Within LC-ωPBE, C7H9NO6S in P-1 (under 0.5 GPa pressure) is found to have a theoretical VBM–CBM gap of 9.34 eV.

Within r2SCAN+D3(BJ), C5H9NO6S in P-1 (remark: doubtful) is found to have a mh* (harmonic average over directions) of 4.593 mₑ.

Within r2SCAN, Co2YP2 in I4/mmm is found to have a lowest zone-center optical phonon frequency (negative if imaginary) of 164.9 cm-1.

La6O6SeS2 in P-31m (cell parameters taken from Yb6O6SeS2) was studied in r2SCAN50, where its theoretical VBM–CBM gap equals 6.61 eV.

Ni3PtS6 in R32 was studied in HSE06, where its near-Fermi-level density of states (DOS, window half-width ≈ 0.4 eV) equals 0.429 states/eV per atom.

Within SOGGA11, Fe2CaSi2 in I4/mmm is found to have a theoretical VBM–CBM gap of 0.00 eV.

Within SevenNet-0 (machine-learned potential), GaCoHf4 in P4/mcc (remark: without LO-TO splitting) is found to have a highest Γ-point phonon frequency of 240 cm-1.

Measurements on ZnS (F-43m) find a band gap of 3.68 eV (zinc blende, direct, bulk). Within HSE06, zinc-blende ZnS in F-43m is found to have a theoretical VBM–CBM gap of 3.28 eV.

As3NbO7 in C2221 was studied in MACE-MPA-0 (machine-learned potential) (remark: doubtful: it relaxed to a cell whose proportions differ from the given one's by over 8%; without LO-TO splitting), where its highest Γ-point phonon frequency equals 815 cm-1.

MAX-phase GaTa2C (biaxially strained by +1% in the (0001) plane) was studied in r2SCAN, where its volume equals 14.3 A^3/atom.

NbZrGe in I4/mmm was studied in PBEsol, where its near-Fermi-level density of states (DOS, window half-width ≈ 0.2 eV) equals 0.469 states/eV per atom.

Experimentally, unstrained NaF (NaCl structure, Fm-3m) has a band gap of 11.6 eV. rock salt NaF (biaxially strained by +1.6% in the (001) plane) was studied in PBEsol, where its theoretical lowest direct bandgap equals 6.050 eV.

In3S4 in Fd-3m (biaxially strained by +2% in the (001) plane) was studied in MS2, where its near-Fermi-level density of states (DOS, window half-width ≈ 0.4 eV) equals 0.328 states/eV per atom.

Within EAM (force field), CoNi5Ti in I4mm is found to have a polycrystalline shear modulus in the Voigt-Reuss-Hill approximation of 56.73 GPa, an E_Hill of 150.2 GPa, a C11 of 225.1 GPa, a C12 of 71.87 GPa, a C13 of 129.7 GPa and a C33 of 169.3 GPa.

Within PET-OMat-S (machine-learned potential), MgMo5Se8 in F-43m is found to have an isotropic aggregate VP of 4.727 km/s, a polycrystalline shear wave velocity of 2.132 km/s and a ΘD (elastic) of 256.4 K.

Na3LuCl6 in R3 was studied in PBEsol, where its mh* (harmonic average over directions) equals 1.357 mₑ.

Within PBEsol+DMFT, Ru4ZrMg2Ge in P4/mmm is found to have a largest persistent d-electron local moment in the paramagnet of 0.157 Bohr magnetons, a largest instantaneous d-shell magnetic moment of 1.428 Bohr magnetons and a quasiparticle mass renormalisation of 1.228.

Within HSE06, MoZn2O4 in C2/c (+2.4% uniaxial deformation along [010], cell otherwise fixed) is found to have a theoretical lowest direct bandgap of 1.203 eV.

Within HSE06, Mg2ZnSe2Te in I-4m2 (+2.25% shear strain between [100] and [001]) is found to have a theoretical lowest direct bandgap of 2.581 eV, an energy difference ΔE with respect to the unstrained lattice of 0.980 meV/atom and a shearing stress of 0.514 GPa.

Within r2SCAN, Hf6C in P-31m is found to have an a-axis length of 5.596 Å, a lattice parameter c of 5.202 Å, a crystal density of 12.74 g cm⁻³ and an average nearest-neighbor distance of 2.258 Å.

Within GAM, TaMnCoAl in F-43m (+2.4% biaxial strain in the (110) plane) is found to have a volume of 13.4 A^3/atom.

Within HSE06, B2CS in I-42d is found to have an a-axis length of 4.127 Å, a lattice parameter c of 8.170 Å, a crystal density of 3.136 g cm⁻³ and an average nearest-neighbor distance of 1.719 Å.

Within SevenNet-0 (machine-learned potential), RhZr2 in I4/mmm is found to have a volume of 19.6 A^3/atom.

CoIrLu2 in P4/mmm (under 10 GPa pressure) was studied in vdW-DF-cx, where its avg. Fermi velocity vF equals 4.032 10⁵ m/s, its spin polarization around the Fermi energy equals 23.50 % and its largest local magnetic moment (spin contribution) equals 0.322 Bohr magnetons.

Experimentally, unstrained Bi3Se4 (R-3m) has a volume of 29.67 Å³/atom (diffraction). Within r2SCAN+D3(BJ), Bi3Se4 in R-3m (uniaxial [0001] strain of +2%) is found to have a volume of 29.4 A^3/atom.

Within HSE06, BaAu2AlSn in P4/nmm (remark: doubtful: it includes the strain energy of another functional's geometry) is found to have a ΔHf of -0.62 eV atom⁻¹.

SnCuBaF6 in C2 was studied in PBEsol, where its optical absorption threshold at 10 per micron equals 3.848 eV, its R at 589 nm equals 7.084 %, its index of refraction n for 589 nm light equals 1.725, its imaginary refractive index (589 nm) equals 0.007, its index of refraction n for 193 nm light equals 1.511 and its imaginary refractive index (193 nm) equals 0.263.

Within r2SCAN, In2B3P4Sb in Cm is found to have a ⟨d⟩ from the B site to its 4 NNs of 2.091 Å.

Pt2La8Se2TeS3 in C2/m (biaxially strained by -2.25% in the (100) plane) was studied in LDA, where its near-Fermi-level density of states (DOS, window half-width ≈ 0.4 eV) equals 0.634 states/eV per atom.

BaPbPCl in Pmm2 was studied in BEEF-vdW, where its ΔHf equals -1.08 eV atom⁻¹.

HfSr2O4 in I4/mmm (under 15 GPa pressure) was studied in HSE06, where its volume equals 13.8 A^3/atom.

Within r2SCAN, Mo2P in I4/mcm is found to have a crystal density of 8.812 g cm⁻³, an average nearest-neighbor distance of 2.492 Å, an a-axis length of 5.734 Å, a lattice parameter c of 5.110 Å and a ⟨d⟩ from the P site to its 10 NNs of 2.505 Å.